First-principles data

Compound  Space group  System  Functional  Average volume per atom [Å³/atom]  experiment
Cs2SnGeCl6  P4/mmm  -  PET-MAD-S 1.6 (machine-learned potential)  32.1  -
CuSe  Cmcm  +1.5% uniaxial strain along [001]  DFT-PBE  20.5  unstrained CuSe (P63/mmc): volume = 19.31 Å³/atom (diffraction)